Simulation summary

WCu3 (Fm-3m), -3.6% biaxial strain in the (001) plane / r2SCAN / volume per atom 12.6 A^3/atom
tantalum disulphide (TaS$_2$) (R-3m, no. 166), +2% uniaxial strain along [0001] / rev-vdW-DF2 / volume per atom 19.7 A^3/atom [lab value: unstrained TaS2 (Fmm2): volume = 35.06 Å³/atom (diffraction)]
Cl$_6$SnZn (P3, no. 143) / PET-MAD-S 1.6+D3(BJ) (machine-learned potential) / volume per atom 23.4 A^3/atom
Ga$_2$MgMnRu$_4$ (P4/mmm, no. 123), at 5 GPa / r2SCAN+rVV10 (remark: doubtful) / volume per atom 13.3 A^3/atom